DFT results

Task: estimate the r²SCAN+U result for V4Mo2O13 (P1, #1) (remark: the magnetic order is undecided).
Answer: largest atomic moment 1.42 μB, magnetisation 0.30 T and lead of parallel spins over the best other order 1 meV per magnetic atom

Task: estimate the r²SCAN result for Sr2FeAl3O8 (P21, #4).
Answer: largest atomic moment 3.67 μB, magnetisation 0.00 T and lead of parallel spins over the best other order -1 meV per magnetic atom

Q: What does r²SCAN give for LiV2N3 (P63/mcm, #193)?
A: The largest atomic moment is 0.47 μB, the magnetisation is 0.21 T, the size of the spin polarisation at Fermi level is 62 % and the lead of parallel spins over the best other order is 11 meV per magnetic atom.

Q: What does r²SCAN give for YCo9Si4 (I4/mcm)?
A: The largest atomic moment is 1.65 μB, the magnetisation is 0.69 T, the size of the spin polarisation at Fermi level is 58 % and the lead of parallel spins over the best other order is 21 meV per magnetic atom.
In the lab, it shows a net moment of 0.114 μB/atom (roughly, at 2 K, from an Arrott plot of magnetisation, on a polycrystal).